Simulation summary

- GaSrCl₃ [R3c, rhombohedral]: r2SCAN+rVV10 calculated band gap 4.10 eV
- antifluorite potassium selenide [Fm-3m, cubic]: HSE calculated band gap 3.06 eV
- PbSrGeSe₄ [Ama2, orthorhombic]: r²SCAN calculated band gap 1.81 eV
- TcAl [P4/mmm]: r²SCAN calculated band gap 0.00 eV
- mercuric chloride [R-3m, rhombohedral]: HSE calculated band gap 3.30 eV [measured: HgCl2 (Pnma): optical gap 4.45 eV (300 K, optical absorption edge)]
- Ge₂PoO₆ [P-31m, trigonal]: HSE calculated band gap 4.03 eV
- rhenium [R-3m, rhombohedral]: r²SCAN calculated band gap 0.00 eV [measured: Re (phase not stated): band gap 0 eV (a metal, no gap)]
- Na2HgF4 [Fd-3m]: r²SCAN calculated band gap 3.07 eV
- Al₂SrTe₄ [I422, tetragonal]: DD-r2SCANH with spin-orbit coupling calculated band gap 2.37 eV
- NiCo₃Zr₅ [I4mm, tetragonal]: r²SCAN calculated band gap 0.00 eV
- HgCs₂P₄O₁₂ [I-4, tetragonal]: HSE calculated band gap 4.80 eV
- MgAgKTe₂ [P2/m, monoclinic]: HSE calculated band gap 2.32 eV
- SnHg₂Cl₆ [I-4, tetragonal]: HSE calculated band gap 2.61 eV
- LiSbP₂Se₆ [P-31c, trigonal]: r²SCAN calculated band gap 1.58 eV
- Sr2InTaO6 [I4/m]: HSE calculated band gap 5.95 eV [measured: Sr2InTaO6 (P21/c): band gap 3.84 eV (powder, diffuse reflectance)]
- Ca2Sn [Pnma]: r2SCAN+rVV10 calculated band gap 0.19 eV [measured: band gap 0.9 eV (PbCl2 type)]
- brannerite-type zinc metavanadate: HSE calculated band gap 3.82 eV [measured: band gap 2.09 eV (powder, diffuse reflectance)]
- SnBi₂O₅ [Cmc2₁, orthorhombic]: HSE calculated band gap 2.96 eV
- BaH₂SI₂ [Pnma, orthorhombic]: r2SCAN+rVV10 calculated band gap 3.71 eV
- MoRu [Pmma]: r²SCAN calculated band gap 0.00 eV [measured: Mo0.5Ru0.5 (alloy): band gap 0 eV (a metal, no gap)]
- NaAsS2 [P21/c]: HSE06 with spin-orbit coupling calculated band gap 1.91 eV [measured: band gap 2.23 eV]
- Ag₂Li₇As₃ [Imm2, orthorhombic]: HSE calculated band gap 1.15 eV
- defect chalcopyrite cadmium aluminum selenide [I-4, tetragonal]: HSE calculated band gap 3.08 eV [measured: band gap 3.08 eV (13 K, optical energy gap)]
- ZnCuLaP₂ [P3m1, trigonal]: HSE calculated band gap 0.49 eV